DFT results

Task: estimate the r2SCAN+rVV10 result for HgAu2Se2 (C2/c).
Answer: atomic volume 25.8 Å³/atom

Task: estimate the r2SCAN result for Ca<sub>2</sub>ZrTeO<sub>6</sub> (P2<sub>1</sub>).
Answer: atomic volume 13.8 Å³/atom

Q: What does r2SCAN give for Li<sub>3</sub>ZnGa<sub>6</sub> (R-3m)?
A: The atomic volume is 17.3 Å³/atom.

Task: estimate the r2SCAN result for CeVGe<sub>3</sub> (P6<sub>3</sub>/mmc).
Answer: atomic volume 18.7 Å³/atom

Task: estimate the r2SCAN result for V<sub>4</sub>GeB<sub>4</sub>C (R3m).
Answer: atomic volume 9.3 Å³/atom

Q: What does r2SCAN+rVV10 give for BeHCl (P21/c)?
A: The atomic volume is 14.3 Å³/atom.

Q: What does PBE give for K<sub>2</sub>UO<sub>4</sub> (I4/mmm)?
A: The atomic volume is 18.3 Å³/atom.
Experiment gives K2UO4 (I4/mmm) a volume of 17.62 Å³/atom (diffraction).

Task: estimate the r2SCAN+U result for Fe4O5 (C2/m).
Answer: atomic volume 11.3 Å³/atom
As measured, Fe4O5 (Cmcm) has a volume of 9.94 Å³/atom (diffraction).

Q: What does PBE give for Pu<sub>3</sub>Ru<sub>2</sub>Pb (P4/mmm)?
A: The atomic volume is 22.3 Å³/atom.

Q: What does r2SCAN give for CaAlGe (P-6m2)?
A: The atomic volume is 22.8 Å³/atom.

Q: What does r2SCAN give for Pd3Sb (Pmmn)?
A: The atomic volume is 16.2 Å³/atom.

Task: estimate the r2SCAN result for NaV<sub>3</sub>Se<sub>6</sub> (Cm).
Answer: atomic volume 23.8 Å³/atom